Simulation summary

compound	space group	theory	shear modulus of elasticity [GPa]	elastic modulus [GPa]	observed
La2 Lu5 Pd4	I4/mmm	r²SCAN	30	77	-
C6 In4 Te5	R3m	r²SCAN+rVV10	22	58	-
V2Mo2O11	P1	r²SCAN+U	46	118	-
Bi1 Sb1 Se1 Te2	R3m	r²SCAN	14	34	-
NbV2Si	P42/mmc	r²SCAN	87	228	-
cubic perovskite strontium manganite	-	r²SCAN	127	313	-
TiSe2	P63/mmc	r²SCAN+D4	18	47	-
C3 Mo2 Sc1	P63/mmc	r²SCAN	175	437	-
Ge5 Nb19	P-3	r²SCAN	77	201	-
Pd3ZnIn4	Im-3m	r²SCAN+rVV10	21.2	59.9	-
Cu2 Li1 O3	Cc	r²SCAN	47	119	-
MoRe3B4	P-6m2	r²SCAN	220	543	-
Mo1 Tc1 W2	Fm-3m	GGA-PBEsol	141	368	-
alpha-calcium silicon nitride	-	r²SCAN	88	219	-
HgMo3Se6	C2/m	r²SCAN+rVV10	22	56	-
Al11 Cu5 Li16	F-43m	r²SCAN	40	96	-
Zn3Be2S5	Cm	r²SCAN	46	116	-
Ca8 Cd1 Mg1 Ni1 Pt1	Imm2	r²SCAN	13	33	-
Cu1 Mo1 Ti2	P4/nmm	r²SCAN	30	83	-
Ge1 Li2 Se3	Cmc21	r²SCAN+rVV10	11	31	-
KBaTiNbO6	R3m	r²SCAN	45	120	-
alpha-germanium telluride	-	r²SCAN	24	57	shear modulus 23.4 GPa (ultrasonic pulse-echo time of flight), Young's modulus 50.9 GPa (resonant ultrasound spectroscopy at room temperature)
Bi1 Rh3 Sn2	P-62m	r²SCAN	45	120	-
Cd1 Cs4 Hg1 Sn2	C2/m	r²SCAN+rVV10	5	13	-